LaSF (P4/nmm): theory against experiment

Volume. Calculations give 18.15 Å³/atom with DFT-LDA, 17.96 Å³/atom with PBEsol+D3(BJ), 19.23 Å³/atom with SevenNet-0 (machine-learned potential), 18.22 Å³/atom with SOGGA, 18.87 Å³/atom with r2SCAN+rVV10, 19.32 Å³/atom with optB88-vdW, 19.27 Å³/atom with DFT (PBE), 18.41 Å³/atom with DFT (PBEsol), 18.95 Å³/atom with HSE06 hybrid DFT, 19.18 Å³/atom with CHGNet 0.3.0 (machine-learned potential), 19.12 Å³/atom with PET-MAD-S 1.6 (machine-learned potential), 19.24 Å³/atom with SevenNet-l3i5 (machine-learned potential), 19.1 Å³/atom with r2SCAN meta-GGA and 18.93 Å³/atom with PET-OMAD-S (machine-learned potential). Experiment gives 19.09 Å³/atom (diffraction) and 18.96 Å³/atom (diffraction).

Lattice constant a. Calculations give 4.036 Å with HSE06 hybrid DFT, 4.049 Å with r2SCAN meta-GGA and 4.001 Å with DFT (PBEsol). Measurements give 4.01 Å (PbFCl type, X-ray powder diffraction), 4.042 Å (powder X-ray diffraction) and 4.04 Å (PbFCl type, X-ray powder diffraction).

Band gap. Calculations give 3.02 eV with GW (G0W0 from HSE06), 2.86 eV with an optimally tuned hybrid with spin-orbit coupling, 2.30 eV with HSE12s, 2.82 eV with B3PW91, 1.25 eV with LDA (VWN), 1.87 eV with r2SCAN meta-GGA, 1.34 eV with WC, 1.25 eV with DFT-LDA, 3.06 eV with GW (G0W0 from r2SCAN), 2.41 eV with mBJ, 1.49 eV with DFT (PBE), 2.67 eV with GW (G0W0 from PBE), 1.28 eV with DFT (PBEsol) and 2.39 eV with HSE06 hybrid DFT. In the lab it is 2.8 eV (optical absorption edge) and 2.71 eV (powder, diffuse reflectance).

Lattice constant c. Calculations give 6.981 Å with HSE06 hybrid DFT, 6.965 Å with r2SCAN meta-GGA and 6.899 Å with DFT (PBEsol). In the lab it is 6.96 Å (powder X-ray diffraction), 6.99 Å (PbClF type), 6.97 Å (diffraction) and 6.97 Å (PbFCl type, X-ray powder diffraction).

Density. Calculations give 5.55 g/cm³ with r2SCAN+D4, 5.549 g/cm³ with HSE06 hybrid DFT, 5.46 g/cm³ with DFT (PBE), 5.51 g/cm³ with r2SCAN meta-GGA, 5.57 g/cm³ with r2SCAN+rVV10 and 5.711 g/cm³ with DFT (PBEsol). Experiment gives 5.54 g/cm³ (tetragonal PbFCl type, 298 K, directly measured, not X-ray) and 5.581 g/cm³ (tetragonal PbFCl type, X-ray density).